First-principles data

- AuCu₆ in R3̄m, -1.5% uniaxial strain along [0001], other dimensions held: PBEsol (remark: doubtful) uniaxial stress σ (positive in tension) -4.113 GPa
- Cd₃S₂Se in P3m1: PBE0 calculated direct gap Eg,dir 2.226 eV
- Ti2VS4Se2, sheet, on the lattice of Hf2VS4Se2: LDA magnetic moment per atom 0.1 μB/atom
- rock-salt InN: LDA average volume per atom 12 A^3/atom; vs expt.: InN (P63mc): volume = 15.39 Å³/atom (diffraction)